Calculated properties

## Ge, P = 1 GPa
PBEsol results
aggregate compressional wave velocity VP: 5.080 km s⁻¹
transverse wave speed cT in a polycrystalline solid: 3.032 km s⁻¹
elastic-constant Debye temperature TD: 354.0 K
experiment: Ge (Fd-3m) at ambient pressure: longitudinal speed of sound = 5.41 km/s, transverse speed of sound = 3.26 km/s, Debye temperature = 374 K (compiled low-temperature limit)

## CuNiAl2 (Fm-3m)
PET-OMAD-S (machine-learned potential) results
aggregate compressional wave velocity VP: 5.813 km s⁻¹
transverse wave speed cT in a polycrystalline solid: 2.783 km s⁻¹
elastic-constant Debye temperature TD: 404.4 K

## L12 Ni3Ge (Pm-3m)
PBEsol results
aggregate compressional wave velocity VP: 6.085 km s⁻¹
transverse wave speed cT in a polycrystalline solid: 3.233 km s⁻¹
elastic-constant Debye temperature TD: 484.3 K

## B2 HfRu (Pm-3m)
SevenNet-0 (machine-learned potential) results
aggregate compressional wave velocity VP: 4.189 km s⁻¹
transverse wave speed cT in a polycrystalline solid: 1.419 km s⁻¹
elastic-constant Debye temperature TD: 186.4 K

## B2AsSb (P-4m2), biaxially strained by +3% in the (100) plane
PBEsol results
aggregate compressional wave velocity VP: 6.356 km s⁻¹
transverse wave speed cT in a polycrystalline solid: 4.154 km s⁻¹
elastic-constant Debye temperature TD: 532.3 K

## half-Heusler LuNiSb
PBEsol results
aggregate compressional wave velocity VP: 4.451 km s⁻¹
transverse wave speed cT in a polycrystalline solid: 2.605 km s⁻¹
elastic-constant Debye temperature TD: 318.4 K
experiment: longitudinal speed of sound = 4.5 km/s (polycrystal, 295 K, ultrasonic pulse measurement), transverse speed of sound = 2.585 km/s (polycrystal, 295 K, ultrasonic pulse measurement)

## ScAl2In (P4/mmm)
PBEsol results
aggregate compressional wave velocity VP: 5.782 km s⁻¹
transverse wave speed cT in a polycrystalline solid: 3.465 km s⁻¹
elastic-constant Debye temperature TD: 431.5 K

## B3 BeTe, biaxially strained by -1.6% in the (001) plane
PBEsol results
aggregate compressional wave velocity VP: 4.827 km s⁻¹
transverse wave speed cT in a polycrystalline solid: 2.836 km s⁻¹
elastic-constant Debye temperature TD: 336.0 K

## NaNCO (R3m), biaxially strained by +1% in the (11-20) plane
PBEsol results
aggregate compressional wave velocity VP: 4.248 km s⁻¹
transverse wave speed cT in a polycrystalline solid: 1.897 km s⁻¹
elastic-constant Debye temperature TD: 261.8 K

## AlSb, +3% strain applied along the [110] axis
PBEsol results
aggregate compressional wave velocity VP: 4.619 km s⁻¹
transverse wave speed cT in a polycrystalline solid: 2.630 km s⁻¹
elastic-constant Debye temperature TD: 281.5 K
experiment: unstrained AlSb (F-43m): longitudinal speed of sound = 4.91 km/s, transverse speed of sound = 2.84 km/s, Debye temperature = 292 K (referred to 0 K)

## ZrPtGe (F-43m), biaxially strained by +1% in the (111) plane
PBEsol results
aggregate compressional wave velocity VP: 4.797 km s⁻¹
transverse wave speed cT in a polycrystalline solid: 2.488 km s⁻¹
elastic-constant Debye temperature TD: 308.5 K

## L12 YPt3
PET-OMAD-S (machine-learned potential) results
aggregate compressional wave velocity VP: 4.102 km s⁻¹
transverse wave speed cT in a polycrystalline solid: 2.157 km s⁻¹
elastic-constant Debye temperature TD: 280.7 K

## B3 AlP, +2% strain applied along the [111] axis
PBEsol results
aggregate compressional wave velocity VP: 7.863 km s⁻¹
transverse wave speed cT in a polycrystalline solid: 4.447 km s⁻¹
elastic-constant Debye temperature TD: 536.4 K
experiment: unstrained AlP (F-43m): Debye temperature = 687 K (300 K)

## IrAsSe (P2_13)
PET-OMAD-S (machine-learned potential) results
aggregate compressional wave velocity VP: 5.131 km s⁻¹
transverse wave speed cT in a polycrystalline solid: 3.021 km s⁻¹
elastic-constant Debye temperature TD: 384.0 K

## Al4Sb3As (P-43m)
PET-OMAD-S (machine-learned potential) results
aggregate compressional wave velocity VP: 4.793 km s⁻¹
transverse wave speed cT in a polycrystalline solid: 2.714 km s⁻¹
elastic-constant Debye temperature TD: 297.8 K

## LiAg7 (Fm-3m)
GFN1-xTB (tight binding) results
aggregate compressional wave velocity VP: 3.780 km s⁻¹
transverse wave speed cT in a polycrystalline solid: 1.574 km s⁻¹
elastic-constant Debye temperature TD: 200.8 K